{"formula": "AgInSeTe", "sg": "Cc", "xc": "sX-LDA", "calculated minimum direct energy gap [eV]": 0.763}
{"formula": "fergusonite LuNbO4", "sg": "#15", "xc": "HSE06", "calculated minimum direct energy gap [eV]": 5.420}
{"formula": "YScIn2N4", "sg": "P21/m", "xc": "r²SCAN", "calculated minimum direct energy gap [eV]": 1.615}
{"formula": "(001)-oriented SrHN surface", "sg": "#63", "case": "13.6-Å-thick slab", "xc": "HSE06", "calculated minimum direct energy gap [eV]": 2.349}
{"formula": "Sr2Cu2ZnO2S2", "sg": "I4/mmm", "case": "(100) surface, 7.9 Å film", "xc": "LDA", "calculated minimum direct energy gap [eV]": 0.612}
{"formula": "(10-10)-oriented Cs2CaCdI6 surface", "sg": "#164", "case": "14.3-Å-thick slab", "xc": "HSE06", "calculated minimum direct energy gap [eV]": 3.561}
{"formula": "(010)-oriented ordered Cd0.5Zn0.5S surface", "sg": "#8", "case": "5.9-Å-thick slab", "xc": "HISS", "calculated minimum direct energy gap [eV]": 3.490}
{"formula": "CaCuO2", "sg": "Cmcm", "case": "(001) surface, 3.8 Å film", "xc": "HSE12s", "calculated minimum direct energy gap [eV]": 1.481}
{"formula": "(11-20)-oriented CaZnOS surface", "sg": "#186", "case": "5.6-Å-thick slab", "xc": "HSE06", "calculated minimum direct energy gap [eV]": 3.758, "experimental value": "CaZnOS (P63mc): optical gap = 4.5 eV (the peak of the host exciton's band, not its onset, at 10 K, by luminescence excitation spectroscopy, on a powder)"}
{"formula": "SrTe2", "sg": "#140", "xc": "GGA-PBEsol", "remark": "doubtful: the gap is so narrow that the bands may be crossed or inverted", "calculated minimum direct energy gap [eV]": 1.264}
{"formula": "(010)-oriented Ca2SnSe4 surface", "sg": "#55", "case": "17.5-Å-thick slab", "xc": "HSE06", "calculated minimum direct energy gap [eV]": 1.329}
{"formula": "(010)-oriented ordered Cs0.5Rb0.5InO surface", "sg": "#8", "case": "3.6-Å-thick slab", "xc": "HSE03+SOC", "remark": "doubtful: the cells may differ in a second way, such as a distortion that only some of them made, so their differences needn't come from the stated change", "calculated minimum direct energy gap [eV]": 2.112}
{"formula": "Sn3S2Se4", "sg": "#12", "case": "isolated sheet, N = 2 layers", "xc": "HSE06@PBE", "calculated minimum direct energy gap [eV]": 1.538}
{"formula": "(10-10)-oriented InGa3Al2N6 surface", "sg": "#157", "case": "9.6-Å-thick slab", "xc": "GGA-PBEsol", "calculated minimum direct energy gap [eV]": 1.865}
{"formula": "ZnO", "sg": "#160", "xc": "HISS", "calculated minimum direct energy gap [eV]": 3.375, "experimental value": "ZnO (P63mc): band gap = 3.16 eV (powder, diffuse reflectance)"}
{"formula": "Ag2TeI6", "sg": "#162", "case": "isolated sheet, N = 2 layers", "xc": "HISS+SOC", "calculated minimum direct energy gap [eV]": 2.049}